revPBE+D3 predicts that wurtzite ZnO (P63mc) has a P-wave velocity of 5.71 km/s, a transverse elastic wave velocity of 2.56 km/s and a ΘD of 374 K. When it is measured, the longitudinal speed of sound is 6.4 km/s (zincite), the transverse speed of sound is 2.8 km/s (ZnO structure, polycrystal) and the Debye temperature is 416 K (wurtzite, extrapolated to 0 K).

DFT-PBEsol gives magnetite (iron(II,III) oxide) (Fd-3m, no. 227) a P-wave velocity of 6.88 km/s, a transverse elastic wave velocity of 3.20 km/s and a ΘD of 497 K. Experimentally, it has a longitudinal speed of sound of 7400 m/s, or 7.4 km/s (magnetite, average over directions), a transverse speed of sound of 3407 m/s (magnetite, inverse spinel, single crystal, isotropic aggregate average from single-crystal constants, GHz ultrasonic interferometry) and a Debye temperature of 633 K (magnetite, from elastic constants).

AM05 gives B4C (boron carbide) (Cm, no. 8) a P-wave velocity of 14.1 km/s, a transverse elastic wave velocity of 8.77 km/s and a ΘD of 1485 K. Experimentally, B4C (R-3m) has a longitudinal speed of sound of 14.3 km/s, a transverse speed of sound of 8.9 km/s (polycrystal, ultrasonic) and a Debye temperature of 1480 K (polycrystal, from elastic constants, ultrasonic pulse-echo overlap).

DFT (LDA) gives AuYGe (P6_3mc, no. 186) a P-wave velocity of 4.31 km/s, a transverse elastic wave velocity of 2.35 km/s and a ΘD of 289 K. Experiment gives AuYGe (P63mc) a Debye temperature of 289 K (calorimetric, T^3 term of the low-temperature specific heat).

r2SCAN+rVV10 gives Cr2AlC MAX phase (P63/mmc) a P-wave velocity of 8.15 km/s, a transverse elastic wave velocity of 5.07 km/s and a ΘD of 744 K. In the lab, it shows a longitudinal speed of sound of 7550 m/s, or 7.55 km/s (211 MAX phase), a transverse speed of sound of 4770 m/s (211 MAX phase) and a Debye temperature of 673 K (polycrystal, calorimetric, low-temperature heat capacity).

revTPSS gives NiYC2 (Amm2, no. 38) a P-wave velocity of 7.17 km/s, a transverse elastic wave velocity of 4.20 km/s and a ΘD of 601 K. Experimentally, NiYC2 (Cm) has a Debye temperature of 620 K (polycrystal, calorimetric, relaxation calorimetry).

vdW-DF-cx predicts that roquesite (copper indium sulfide) has a P-wave velocity of 4.69 km/s, a transverse elastic wave velocity of 2.25 km/s and a ΘD of 270 K. In experiments on CuInS2 (I-42d), the Debye temperature is 264 K (bulk).

rVV10 predicts that ZB indium phosphide has a P-wave velocity of 4.65 km/s, a transverse elastic wave velocity of 2.55 km/s and a ΘD of 281 K. Experiment gives it a longitudinal speed of sound of 5.13 km/s, a transverse speed of sound of 3.1 km/s and a Debye temperature of 321 K.

r2SCAN+D3 gives α-thallium a P-wave velocity of 1.95 km/s, a transverse elastic wave velocity of 0.745 km/s and a ΘD of 79.4 K. In experiments on it, the longitudinal speed of sound is 1630 m/s, or 1.63 km/s (hcp), the transverse speed of sound is 0.48 km/s and the Debye temperature is 78.5 K (low-temperature value).

PBE+D3 predicts that hcp hafnium (P6_3/mmc, no. 194) has a P-wave velocity of 3.74 km/s, a transverse elastic wave velocity of 2.07 km/s and a ΘD of 246 K. In experiments on Hf (P63/mmc), the longitudinal speed of sound is 3840 m/s (polycrystal), the transverse speed of sound is 2000 m/s (hcp) and the Debye temperature is 252 K (hex).

LAK predicts that L10 FePt (P4/mmm) has a P-wave velocity of 4.47 km/s, a transverse elastic wave velocity of 2.33 km/s and a ΘD of 316 K. When FePt (L1_0, P4/mmm) is measured, the Debye temperature is 340 K (correlated Debye model).

DFT-r2SCAN gives NiO (Fm-3m) a P-wave velocity of 7.15 km/s, a transverse elastic wave velocity of 3.83 km/s and a ΘD of 608 K. Measurements on it find a longitudinal speed of sound of 6.58 km/s (298 K), a transverse speed of sound of 3.68 km/s (293 K) and a Debye temperature of 578 K (NaCl type, from elastic constants).